trigonal Sc2Ge2Se3S2 [P-3m1] by SCAN (remark: doubtful: it includes the strain energy of another functional's geometry) => formation energy -1.14 eV per atom
Ga5P4Sb [I-4m2] by DFT-PBEsol => volume 21.6 Å³ per atom
Sc2BC2 [I4/mmm], (110) surface, 9.4 Å film by DFT (LDA) => work function 3.64 eV
CaPbSn2 [P2/m], neutral Sn vacancy (site 1 of 4), 24-atom cell, from the pure elements by DFT-PBE (remark: doubtful) => formation energy 0.72 eV
orthorhombic molybdenum monoboride(001) surface, 7.7 Å thick layer by DFT-r2SCAN => work function 4.21 eV
tetragonal IrAl2 [P4/mmm], Fe_Al, site fraction 1/16 by SevenNet-l3i5 (machine-learned potential) => substitution energy 0.95 eV
trigonal Sc2VN3(10-10) surface [P-3m1], 7.9 Å thick layer by DFT (LDA) => density of states within about 0.2 eV of the Fermi level 0.442 states/eV per atom
trigonal CdBe3S3Se [P3m1], As_S (site 1 of 3), site fraction 1/12 by DFT-r2SCAN => calculated widest gap near the Fermi level 1.533 eV, calculated gap between filled and empty levels 0.000 eV
β-Si3N4 [P63/m], (0001) surface, 4.4 Å film by rVV10 (remark: doubtful: it includes the strain energy of another functional's geometry) => surface energy 3.04 J/m²; vs measured: Si3N4 (phase not stated): mean surface energy 1.8 J/m² (clean powder surface)
InGaO3 II, Sn_In, site fraction 1/6 by PBE+D3 (remark: doubtful: it includes the strain energy of another functional's geometry) => substitution energy 0.75 eV
ferroelectric lithium metatantalate(11-20) surface [R3c], 7.7 Å thick layer by vdW-DF-C09 => ionization energy 7.03 eV
rhombohedral ordered Mg0.6Zn0.4O [R-3m] by DFT-PBE => lattice constant a 3.035 Å, lattice constant c 37.00 Å
Au [Fm-3m], (001) surface, 8.2 Å film by DFT (LDA) => density of states within about 0.2 eV of the Fermi level 0.285 states/eV per atom
LiAg3 [P63/mmc], under +3% of biaxial strain in the (0001) plane by DFT-PBEsol => density of states within about 0.4 eV of the Fermi level 0.295 states/eV per atom
orthorhombic WMo2Si6(001) surface [C222], 6.6 Å thick layer by DFT-PBEsol => surface energy 2.28 J/m²
monoclinic Ti3Nb2CN4 [Cm], Ta_Nb (next to 2 C and 4 N), dopant: Ta, 25% by vdW-DF-cx => density of states within about 0.4 eV of the Fermi level 0.395 states/eV per atom
rhombohedral bismuth antimonide (BiSb) [R3m], (11-20) surface plane, 8.9 Å thick layer by DFT-PBE (remark: doubtful: the gap is so narrow that the bands may be crossed or inverted) => calculated band gap 0.13 eV
orthorhombic HfPtGe2(010) surface [Pmn21], 11.5 Å thick layer by optB86b-vdW => work function 4.02 eV
ordered GaSe0.5S0.5, V_Se^{0} in a sheet, 32-site supercell, all Δμ = 0 relative to the elemental phases by DFT-PBEsol => formation energy 2.68 eV
trigonal Ca3Ag3P2Bi [P3], Si_P (next to 3 Ag and 6 Ca), site fraction 1/6 by PET-OMAD-S (machine-learned potential) => substitution energy 1.33 eV
pretulite (scandium(III) phosphate), (110) surface plane, 4.7 Å thick layer by DFT-r2SCAN => calculated band gap 4.53 eV; vs measured: bulk ScPO4 (I41/amd): band gap 7.2 eV
trigonal HfTaTe4 [P-3m1], Bi_Hf, site fraction 1/4 by r2SCAN+D3(BJ) => substitution energy 3.41 eV
dibarium stannate (Ba2SnO4), (001) surface slab, thickness ~13 Å, Sr replacing the outermost Ba atoms by DFT-PBE => ionization energy 4.49 eV
rhombohedral dibarium nitride (Ba2N) [R-3m], V_Ba^{0}, supercell size: 36 atoms by DFT-PBEsol => mean outward shift of the defect site's first shell of neighbours 0.408 Å, largest shift of a host atom 0.433 Å
orthorhombic lead dibromide (PbBr2) [Pnma], 2D sheet, 2 layers thick by rev-vdW-DF2 => mean distance to the nearest neighbour 3.057 Å, height between the outermost atoms 9.935 Å, mean spacing of the layers 6.529 Å
trigonal ordered InSe0.5S0.5 [P3m1] by PBE0@PBE => calculated widest gap near the Fermi level 1.853 eV, calculated gap between filled and empty levels 1.853 eV
hexagonal ordered Zr0.5Ti0.5N [P-6m2] by DFT-PBEsol (remark: doubtful) => mean Fermi velocity 4.292 10⁵ m/s
orthorhombic ordered W0.5Mo0.5 [Imma] by DFT-PBE => volume 16.0 Å³ per atom
Hf4S4TeSe3, sheet by DFT-PBE => ionization energy 5.46 eV
NiAs-type VP [P63/mmc], (10-10) surface, 5.4 Å film by DFT-PBEsol => work function 4.91 eV
tetragonal HfTi2Fe [P4/mmm] by PET-OMat-S (machine-learned potential) => formation energy -0.13 eV per atom
hexagonal Ru3Ni [P-6m2], V_Ni^{0}, biaxial ε∥ = +1% on (0001), 36 atoms/cell by DFT-r2SCAN => density of states within about 0.4 eV of the Fermi level 1.020 states/eV per atom